Calculations on ordered InSb0.5As0.5 (P-4m2) ((001) plane strained biaxially by +3%, remaining dimensions unchanged) with r2SCAN meta-GGA yield a theoretical band gap of 0.00 eV. Experimentally, InSb0.5As0.5 (alloy, zinc blende, F-43m) has a band gap of 0.11 eV (film, 5 K, magneto-infrared transmission).
Calculations on SnZrO3 (R3m) with DFT (PBEsol) yield a theoretical band gap of 2.68 eV.
Calculations on SnGeSeTe (R3m) with HSE06@PBE yield a theoretical band gap of 0.63 eV.
With HSE06@PBE, we obtain for ordered Al0.625In0.125Ga0.25P0.25As0.75 (Pm) a theoretical band gap of 1.92 eV.
Calculations on TiZr2O6 (Immm) (3 GPa) with DFT (PBE) yield a theoretical band gap of 1.77 eV.
Calculations on ordered Hf0.5Zr0.5O2 (P-4m2) with HSE06@PBE yield a theoretical band gap of 6.34 eV.
Calculations on CrTiCN (Cm) (-2.4% biaxial strain in the (001) plane) with DFT (PBEsol) yield a theoretical band gap of 0.00 eV.
With HSE06 hybrid DFT, we obtain for Al2B3N5 (Cm) a theoretical band gap of 3.80 eV.
With DFT (PBEsol), we obtain for Cu2ZrP2 (P-3m1) (under biaxial strain of -0.8% in the (0001) plane) a theoretical band gap of 0.00 eV.
Calculations on Ba3CaAs2O (P4/mmm) (fixed Ba3CaP2O cell) with DFT (PBEsol) yield a theoretical band gap of 0.00 eV.
Calculations on Al4PN3 (P-43m) (fixed Ga4PN3 cell) with PBE0 (remark: doubtful: the step to a band edge, which was taken from another method's bands, may not hold here) yield a theoretical band gap of 1.32 eV.
With PBEsol+SOC, we obtain for CsCl-type AgY a theoretical band gap of 0.00 eV. In the lab, it shows a band gap of 0 eV (B2 (CsCl type), a metal, no gap).
Calculations on TiSiO4 (titanium orthosilicate) (Cmmm) (under biaxial strain of +1% in the (001) plane) with DFT (PBEsol) yield a theoretical band gap of 1.10 eV.
With HSE06@PBE, we obtain for WSSe (P-6m2) a theoretical band gap of 1.30 eV. As measured, WSSe (P3m1) has an optical gap of 1.89 eV (film, 1 layer, 4 K, reflectance contrast and photoluminescence).
With optB88-vdW, we obtain for ordered W0.25Mo0.75S2 (Pmm2) (under biaxial strain of -2.4% in the (010) plane) a theoretical band gap of 0.86 eV.
Calculations on CoPtPd2Si4 (Pm) (+1% uniaxial deformation along [010]) with DFT (PBEsol) yield a theoretical band gap of 0.00 eV.
Calculations on Tl2As2SnS6 (P-3) (+1% uniaxial deformation along [0001]) with HSE06@PBE yield a theoretical band gap of 1.70 eV. In experiments on unstrained Tl2As2SnS6 (P-3), the band gap is 1.68 eV (powder, diffuse reflectance).
With r2SCAN+rVV10, we obtain for MnNbO4 (Cmmm) (remark: not the ground state) a theoretical band gap of 0.59 eV.
Calculations on matlockite-type yttrium oxychloride with DFT (PBEsol) yield a theoretical band gap of 4.86 eV.
Calculations on ordered ZrS1.5Se0.5 (P3m1) with HSE06@PBE yield a theoretical band gap of 1.32 eV.
With DFT (PBE), we obtain for a 2D form of ordered BiBr0.5I0.5Cl2 (biaxial in-plane strain ε = +0.5%) a theoretical band gap of 3.04 eV.
With HSE06 hybrid DFT, we obtain for BiTeF (P63mc) a theoretical band gap of 1.39 eV.
With RPBE, we obtain for Sc3GaO6 (R-3) a theoretical band gap of 4.21 eV.
Calculations on TiZr2Se6 (R-3) with HSE06 hybrid DFT (remark: doubtful: the step to a band edge, which was taken from another method's bands, may not hold here) yield a theoretical band gap of 0.58 eV.
With DFT-LDA, we obtain for Pb3Si4Ge7 (Cm) (fixed Sn3Si4Ge7 cell) a theoretical band gap of 0.00 eV.
With DFT (PBEsol), we obtain for a 2D form of GaS (gallium(II) sulfide) (biaxial in-plane strain ε = -3%) a theoretical band gap of 2.69 eV.
With rev-vdW-DF2, we obtain for a 2D form of SiP (silicon phosphide) a theoretical band gap of 1.89 eV.
With PBE0@PBE, we obtain for ordered Ga0.5Al0.5BN2 (Cm) (+1.5% uniaxial deformation along [001]) a theoretical band gap of 5.88 eV.
With HSE06@PBE, we obtain for ordered ZnSe0.5Te0.5 (P3m1) (8 GPa) a theoretical band gap of 1.60 eV. In experiments on ZnSe0.5Te0.5 (alloy, F-43m) at ambient pressure, the band gap is 2.12 eV.
With HSE06 hybrid DFT, we obtain for Cd5ZnS6 (P3m1) (under biaxial strain of -1% in the (0001) plane) a theoretical band gap of 2.33 eV.
With optB88-vdW, we obtain for hexagonal antiperovskite NaBa3N a theoretical band gap of 0.00 eV. In the lab, it shows a band gap of 0 eV (metallic, no gap).
With HSE06 hybrid DFT, we obtain for ordered In0.25Sc0.25Al0.5N (P3m1) (under biaxial strain of +1% in the (10-10) plane) a theoretical band gap of 2.56 eV.